Calculated properties

Within PBEsol, ordered CuIn0.5Ga0.5O2 [P-3m1, No. 164] (remark: doubtful) is found to have an average ε_∞ of 5.723.

Within PBE, wurtzite copper monochloride [P63mc, No. 186] (remark: doubtful) is found to have an average ε_∞ of 5.228. When CuCl (F-43m) is measured, the electronic permittivity is 3.57 (square of refractive index).

Within PBE+D3, wurtzite GaN [P63mc] (+2% biaxial strain in the (0001) plane) is found to have an average ε_∞ of 6.248 and a directionally averaged long-wavelength refractive index of 2.499. In experiments on unstrained GaN (wurtzite, P63mc), the electronic permittivity is 5.35 (high-frequency) and the refractive index is 2.6 (at 360 nm, near band-gap wavelength).

ordered Mg0.5Zn0.5Cl2 [Cmmm, No. 65] was studied in PBE, where its average ε_∞ equals 3.389.

ordered Cd0.5Zn0.5S0.5Se0.5 [Pmm2, No. 25] ((010) biaxial strain, ε = -1%) was studied in PBE (remark: doubtful), where its average ε_∞ equals 6.906 and its directionally averaged long-wavelength refractive index equals 2.628.

Within PBE, ordered Cd0.5Zn0.5Te [P-4m2, No. 115] (remark: doubtful) is found to have an average ε_∞ of 9.346 and a directionally averaged long-wavelength refractive index of 3.057.

Within PBE+D3(BJ), Ti2N2FBr [Pmm2, No. 25] (remark: doubtful) is found to have an average ε_∞ of 10.85 and a directionally averaged long-wavelength refractive index of 3.294.

Within PBE, 4H-SiC [P63mc] (-3% uniaxial strain along [0001], other dimensions held) is found to have an average ε_∞ of 7.018. Experimentally, unstrained SiC (4-layer polytype, P63mc) has an electronic permittivity of 6.56 (in the basal plane, long-wavelength limit of Cauchy fit to measured indices).

Within PBE, ordered Sn0.5Si0.5O2 [F-43m, No. 216] is found to have an average ε_∞ of 2.229.

Within PBE, ZnTe (zinc telluride) [F-43m, No. 216] ((111) biaxial strain, ε = +1%) (remark: doubtful) is found to have an average ε_∞ of 9.226. In experiments on unstrained ZnTe (zincblende, F-43m), the electronic permittivity is 7.3.

LiBr [F-43m] was studied in PBEsol, where its average ε_∞ equals 2.845, its directionally averaged long-wavelength refractive index equals 1.687 and its refractive index difference n_e − n_o equals 0.000. When LiBr (Fm-3m) is measured, the electronic permittivity is 3.2 (from n squared). When LiBr (cubic, Fm-3m) is measured, the refractive index is 1.783 (single crystal, at 589 nm, 298 K).

SrCa2F6 [P-3m1] was studied in r2SCAN, where its average ε_∞ equals 2.192.

Within PBE, MgNaAs [P4/nmm, No. 129] (uniaxial strain ∥ [001]: +1.5%) (remark: doubtful) is found to have an average ε_∞ of 8.697.

BaK2GeO4 [C2, No. 5] (constrained to the K2PbGeO4 lattice) was studied in PBEsol, where its average ε_∞ equals 3.173 and its directionally averaged long-wavelength refractive index equals 1.781.

Tl3AsS3 [R3m, No. 160] ((11-20) biaxial strain, ε = +2%) was studied in PBEsol (remark: doubtful), where its average ε_∞ equals 10.78 and its directionally averaged long-wavelength refractive index equals 3.283.

Ge5SnN8 [Pm] was studied in r2SCAN, where its average ε_∞ equals 5.193.

rock-salt barium monoselenide was studied in PBEsol, where its average ε_∞ equals 5.492, its directionally averaged long-wavelength refractive index equals 2.344 and its refractive index difference n_e − n_o equals 0.000. Measurements on it find an electronic permittivity of 4.97 (rock-salt) and a refractive index of 2.268 (cubic, at 589 nm, 298 K).

Sn3HfO8 [Pmmm, No. 47] ((010) biaxial strain, ε = +3%) was studied in PBEsol (remark: doubtful), where its average ε_∞ equals 4.866 and its directionally averaged long-wavelength refractive index equals 2.206.

Within PBEsol+U, layered LiCoO2 [R-3m] (+1% biaxial strain in the (0001) plane) is found to have an average ε_∞ of 6.005 and a directionally averaged long-wavelength refractive index of 2.450.

h-scandium(III) nitride [P63/mmc, No. 194] was studied in PBEsol (remark: doubtful), where its average ε_∞ equals 8.354 and its directionally averaged long-wavelength refractive index equals 2.890. As measured, ScN (Fm-3m) has an electronic permittivity of 8.3 (film, spectroscopic ellipsometry) and a refractive index of 2.46.

ordered Al0.5In0.5N [Cm, No. 8] ((001) biaxial strain, ε = +1.5%) was studied in r2SCAN+D3(BJ), where its average ε_∞ equals 5.624 and its directionally averaged long-wavelength refractive index equals 2.371.

PbSiN2 [P3m1] was studied in PBE+D3(BJ) (remark: doubtful), where its average ε_∞ equals 7.772.

MgHfO3 (magnesium hafnate) [Pm-3m, No. 221] was studied in PBE (remark: doubtful), where its average ε_∞ equals 5.078 and its directionally averaged long-wavelength refractive index equals 2.253.

zinc-blende aluminium nitride was studied in LDA, where its average ε_∞ equals 4.570, its directionally averaged long-wavelength refractive index equals 2.138 and its refractive index difference n_e − n_o equals 0.000. In experiments on AlN (F-43m), the electronic permittivity is 4.2 (zinc blende). In experiments on AlN (P63mc), the refractive index is 2.2.